Simulation summary

- Mg2Sc2Ni intermetallic (I4/mmm, no. 139): OFR2 ΔH_f -0.24 eV per atom
- Zr4NiSn intermetallic (I422, no. 97): r²SCAN ΔH_f -0.33 eV per atom
- Pt3GeSi2 (C222): OFR2 (remark: doubtful) ΔH_f -0.35 eV per atom
- Pt2Mo-type VNi2 (Immm, no. 71): LDA (remark: doubtful: it includes the strain energy of another functional's geometry) ΔH_f -0.27 eV per atom
- Si2CGe (P63mc): LAK ΔH_f 0.44 eV per atom
- In5N2As3 (I-4m2): r²SCAN+D3(BJ)-ATM ΔH_f -0.13 eV per atom
- Sr2Mg2Pd2SnGe3 (C2, no. 5): PET-OMat-S (machine-learned potential) ΔH_f -0.58 eV per atom
- A15 V3Au (Pm-3n): HSE06 (remark: doubtful: it includes the strain energy of another functional's geometry) ΔH_f -0.05 eV per atom
- TlIn4Br5 (thallium indium bromide) (Immm, no. 71): PET-MAD-S 1.6 (machine-learned potential) ΔH_f -0.86 eV per atom
- TaVGe2Si2 (C2/m, no. 12): SOGGA ΔH_f -0.43 eV per atom
- Sr2Cu2HgO2Se2 (I4/mmm, no. 139): LDA ΔH_f -1.26 eV per atom
- Ba2SrCaAg (P4/mmm): HSE06 (remark: doubtful: it includes the strain energy of another functional's geometry) ΔH_f -0.06 eV per atom
- Mg2ScCu intermetallic (P4mm, no. 99): SCAN+rVV10 (remark: doubtful: it includes the strain energy of another functional's geometry) ΔH_f -0.15 eV per atom
- Hf2ZrSe2Te4 (P3m1, no. 156): rVV10 ΔH_f -0.95 eV per atom
- LaIrP (lanthanum iridium phosphide) (P6_3/mmc, no. 194): WC ΔH_f -1.17 eV per atom
- FeCo3Ni2 intermetallic (P2/m, no. 10): LDA (remark: doubtful: it includes the strain energy of another functional's geometry) ΔH_f 0.03 eV per atom
- AgTlTe (silver thallium telluride) (P4/nmm, no. 129): optB86b-vdW (remark: doubtful: it includes the strain energy of another functional's geometry) ΔH_f -0.16 eV per atom; vs experiment: AgTlTe (Pnma): formation enthalpy = -63.59 kJ/mol (298 K, EMF)
- MgThIBr5 (Cm, no. 8): r²SCAN+rVV10 (remark: doubtful: it includes the strain energy of another functional's geometry) ΔH_f -1.94 eV per atom
- Pt3AuAl8 intermetallic (Pm-3m, no. 221): rMS-RPBEl ΔH_f -0.83 eV per atom
- Ga2SbS4 (I4/m, no. 87): HSE06 ΔH_f -0.46 eV per atom
- CdPb2SnTe4 (cadmium lead tin telluride) (P2/m, no. 10): TPSS (remark: doubtful: it includes the strain energy of another functional's geometry) ΔH_f -0.34 eV per atom
- Ta2GaC (tantalum gallium carbide) (R3m, no. 160): rev-vdW-DF2 ΔH_f -0.59 eV per atom
- NiWP2 (nickel tungsten phosphide) (P6_3/mmc, no. 194): PBEsol ΔH_f -0.57 eV per atom
- Ga4SbAsBi2 (I-4, no. 82): WC ΔH_f -0.07 eV per atom
- MgSc2Ir intermetallic (Fm-3m, no. 225): HSE06 (remark: doubtful: it includes the strain energy of another functional's geometry) ΔH_f -0.66 eV per atom
- La2YTi (Pmmm): MS0 ΔH_f 0.21 eV per atom
- HfTiAl6 intermetallic (P-6m2, no. 187): optB86b-vdW ΔH_f -0.31 eV per atom
- BaCdSn2Te4 (barium cadmium tin telluride) (P2/m, no. 10): r²SCAN+SOC ΔH_f -0.66 eV per atom
- SrPt6B2 (strontium platinum boride) (P6/mmm, no. 191): vdW-DF-cx (remark: doubtful: it includes the strain energy of another functional's geometry) ΔH_f -0.50 eV per atom
- RhPt2Zn (P4/mmm): r²SCAN ΔH_f -0.31 eV per atom
- TiHf2S2Se4 (C2, no. 5): BEEF-vdW ΔH_f -1.34 eV per atom
- MgMo2Si2 (P4/mbm): r²SCAN ΔH_f -0.35 eV per atom